Simulation summary

At the GGA-PBEsol level, SrCd₂Si₂ in I4/mmm, no. 139 (remark: without LO-TO splitting) shows a highest Γ-point phonon frequency of 418 cm-1. According to GGA-PBEsol, TiNbC2 in P4/mmm has a volume per atom of 10 Å^3/atom. At the revPBE level, TiSiC2 in P-4m2 (-3% biaxial strain in the (110) plane, other dimensions held) shows a theoretical smallest valence-to-conduction band gap at the same k-point of 0.211 eV. As measured, BP (F-43m) has a hole mobility of 500 cm²/(V s) (1e+18 carriers per cm³, 295 K). At the PBEsol on HSE06 bands + SOC level, wurtzite BP shows a c-axis μ_p at 300 K of 1639 cm²/Vs.